Computed values

When unstrained La3NbO7 (Cmcm) is measured, the volume is 15.01 Å³/atom (diffraction). At the DFT (PBE) level, La3NbO7 (Cmcm) (-3% uniaxial strain along [100]) shows a mean atomic volume of 15.1 A^3/atom.
According to DFT (PBE), In2GaAlO6 (Cm) has a mean atomic volume of 12.2 A^3/atom.
In the lab, TiS2 (P-3m1) shows a volume of 19.14 Å³/atom (diffraction). According to GFN1-xTB (tight binding), TiS2 (P-3m1) (remark: doubtful: it relaxed to a cell whose proportions differ from the given one's by over 8%) has a mean atomic volume of 17.3 A^3/atom.
According to DFT (PBEsol), InGaAl4N6 (Cm) (-2.25% uniaxial strain along [100]) has a mean atomic volume of 11.3 A^3/atom.